TaNb₃Se₆ [Pm, No. 6], +2% biaxial strain in the (001) plane, other dimensions held / PBE / average DOS within approximately ±0.2 eV of the Fermi level 0.530 states/eV per atom / ΔE vs. the undeformed cell 7.940 meV/atom / average in-plane normal stress (+ tensile, − compressive) 2.700 GPa
ScMo₂Cr [P2/m, No. 10], +2% biaxial strain in the (100) plane / PBEsol / average DOS within approximately ±0.2 eV of the Fermi level 1.078 states/eV per atom / Fermi-surface average of v_F 3.467 10⁵ m/s / ΔE vs. the undeformed cell 8.956 meV/atom / average in-plane normal stress (+ tensile, − compressive) 4.775 GPa
HfTaSnS₆ [P3m1, No. 156], at 2 GPa / PBE+D3(BJ) / average DOS within approximately ±0.2 eV of the Fermi level 0.251 states/eV per atom
InTaSe4 [P-6m2], at 1 GPa / optB88-vdW / average DOS within approximately ±0.2 eV of the Fermi level 0.819 states/eV per atom
W₂Mo [Fmmm, No. 69], -0.75% uniaxial strain along [010] / r2SCAN / average DOS within approximately ±0.2 eV of the Fermi level 0.436 states/eV per atom / Fermi-surface average of v_F 8.162 10⁵ m/s / ΔE vs. the undeformed cell 1.206 meV/atom / stress along the uniaxial loading direction (positive for tension) -3.141 GPa
CdSnS₃ [R3m, No. 160], +3% uniaxial strain along [1-100] / LDA / average DOS within approximately ±0.2 eV of the Fermi level 0.229 states/eV per atom / ΔE vs. the undeformed cell 3.715 meV/atom / stress along the uniaxial loading direction (positive for tension) 2.060 GPa
Fe2RuNi2 [I4mm] / rSCAN / average DOS within approximately ±0.2 eV of the Fermi level 0.790 states/eV per atom / spin polarization near the Fermi level -36.74 % / largest atomic spin magnetic moment 2.945 μB
PtRu₃ [R3̄m, No. 166], -4.5% uniaxial strain along [1-100] / PBE / average DOS within approximately ±0.2 eV of the Fermi level 1.043 states/eV per atom / Fermi-surface average of v_F 5.012 10⁵ m/s / ΔE vs. the undeformed cell 47.65 meV/atom / stress along the uniaxial loading direction (positive for tension) -24.02 GPa
Ba₂TiNbO₆ [P4/mmm, No. 123] / PBE / average DOS within approximately ±0.2 eV of the Fermi level 0.201 states/eV per atom
copper indium diselenide (CuInSe₂) [I4₁/amd, No. 141] / LDA / average DOS within approximately ±0.2 eV of the Fermi level 0.476 states/eV per atom
WMoN₂ [Pmma, No. 51], +3% uniaxial strain along [010] / PBE / average DOS within approximately ±0.2 eV of the Fermi level 0.424 states/eV per atom / ΔE vs. the undeformed cell 13.11 meV/atom / stress along the uniaxial loading direction (positive for tension) 13.66 GPa
titanium nitride (TiN), on the lattice of ZrN / MS2 / average DOS within approximately ±0.2 eV of the Fermi level 0.584 states/eV per atom / Fermi-surface average of v_F 5.562 10⁵ m/s
PtPdGeSi [Pmc2₁, No. 26], +1.6% uniaxial strain along [001] / r2SCAN / average DOS within approximately ±0.2 eV of the Fermi level 0.233 states/eV per atom / ΔE vs. the undeformed cell 2.168 meV/atom / stress along the uniaxial loading direction (positive for tension) 2.643 GPa
CoNiSi₂ [Pmn2₁, No. 31], +2% biaxial strain in the (100) plane, other dimensions held / PBE / average DOS within approximately ±0.2 eV of the Fermi level 0.390 states/eV per atom / average in-plane normal stress (+ tensile, − compressive) 7.416 GPa
Cr₂OTeI₂ [Pmm2, No. 25] / rev-vdW-DF2 / average DOS within approximately ±0.2 eV of the Fermi level 0.610 states/eV per atom / spin polarization near the Fermi level 90.97 % / largest atomic spin magnetic moment 3.320 μB
ZrNbO₄ [P4/mmm, No. 123] / PBEsol / average DOS within approximately ±0.2 eV of the Fermi level 0.715 states/eV per atom
TaCuAl₂ [I4/mmm, No. 139] / WC / average DOS within approximately ±0.2 eV of the Fermi level 1.115 states/eV per atom / Fermi-surface average of v_F 2.715 10⁵ m/s
ruthenium (Ru) / PBEsol / average DOS within approximately ±0.2 eV of the Fermi level 0.791 states/eV per atom / Fermi-surface average of v_F 6.595 10⁵ m/s / Voigt–Reuss–Hill shear modulus 220.7 GPa / E_VRH 547.2 GPa / elastic stiffness c11 635.5 GPa / elastic stiffness c12 200.2 GPa; vs experiment: shear modulus = 173 GPa (hcp), Young's modulus = 413.7 GPa (annealed), C11 = 563 GPa, C12 = 187.4 GPa (hexagonal, single crystal, 293 K, ultrasonic)
TiPtSi₂ [Pmn2₁, No. 31] / r2SCAN / average DOS within approximately ±0.2 eV of the Fermi level 0.398 states/eV per atom
YAu [Pm3̄m, No. 221], on the lattice of YCu / PBEsol / average DOS within approximately ±0.2 eV of the Fermi level 0.630 states/eV per atom / Fermi-surface average of v_F 6.296 10⁵ m/s / ħω_p (directional average) 6.000 eV / mean ρ_0 × λ over crystal directions 9.659 10⁻¹⁶ Ω m²
Fe₃GaN [Pm3̄m, No. 221] / WC / average DOS within approximately ±0.2 eV of the Fermi level 1.066 states/eV per atom
ZrVN2 [Imm2] / PBE / average DOS within approximately ±0.2 eV of the Fermi level 0.538 states/eV per atom / Fermi-surface average of v_F 1.998 10⁵ m/s / spin polarization near the Fermi level -20.38 % / largest atomic spin magnetic moment 0.430 μB
GaBNSb [Pmm2, No. 25], at 6 GPa / SCAN / average DOS within approximately ±0.2 eV of the Fermi level 0.236 states/eV per atom
Ni₆BSi₂ [P6̄2m, No. 189] / PBE / average DOS within approximately ±0.2 eV of the Fermi level 0.441 states/eV per atom
RhNiAl₂ [P4/mmm, No. 123], -1.2% uniaxial strain along [001] / PBE / average DOS within approximately ±0.2 eV of the Fermi level 0.450 states/eV per atom / Fermi-surface average of v_F 4.345 10⁵ m/s / ΔE vs. the undeformed cell 0.850 meV/atom / stress along the uniaxial loading direction (positive for tension) -1.292 GPa
TiRu₂Al [Fm3̄m, No. 225], on the lattice of TiNi2Al / r2SCAN / average DOS within approximately ±0.2 eV of the Fermi level 0.782 states/eV per atom / Fermi-surface average of v_F 3.786 10⁵ m/s / Voigt–Reuss–Hill shear modulus 136.4 GPa / E_VRH 362.5 GPa / elastic stiffness c11 533.0 GPa / elastic stiffness c12 263.9 GPa
NbTaB2 [P4/mmm] / LDA / average DOS within approximately ±0.2 eV of the Fermi level 0.207 states/eV per atom / Fermi-surface average of v_F 5.426 10⁵ m/s
cadmium telluride (CdTe) [P6₃/mmc, No. 194] / PBE / average DOS within approximately ±0.2 eV of the Fermi level 0.218 states/eV per atom / Fermi-surface average of v_F 4.461 10⁵ m/s
K4CuAs2 [R-3m] / LAK / average DOS within approximately ±0.2 eV of the Fermi level 0.377 states/eV per atom / spin polarization near the Fermi level -96.24 % / largest atomic spin magnetic moment 0.190 μB
RhCuAl₂ [Fm3̄m, No. 225], +1.12% shear strain between [001] and [110] / AM05 / average DOS within approximately ±0.2 eV of the Fermi level 0.351 states/eV per atom / Fermi-surface average of v_F 8.476 10⁵ m/s / ΔE vs. the undeformed cell 0.509 meV/atom / shear stress component 1.175 GPa
manganese bismuth (MnBi) [P6₃/mmc, No. 194], +1.2% biaxial strain in the (0001) plane / r2SCAN / average DOS within approximately ±0.2 eV of the Fermi level 0.380 states/eV per atom / Fermi-surface average of v_F 5.919 10⁵ m/s / spin polarization near the Fermi level -0.88 % / largest atomic spin magnetic moment 3.794 μB; vs experiment: unstrained MnBi (low-temperature phase, NiAs type, P63/mmc): ordered moment = 4 μB (for Mn, 10 K, neutron diffraction)
AlW₃Mo₄ [P2, No. 3], +2.4% shear strain between [010] and [100] / PBEsol / average DOS within approximately ±0.2 eV of the Fermi level 0.556 states/eV per atom / ΔE vs. the undeformed cell 2.932 meV/atom / shear stress component 2.584 GPa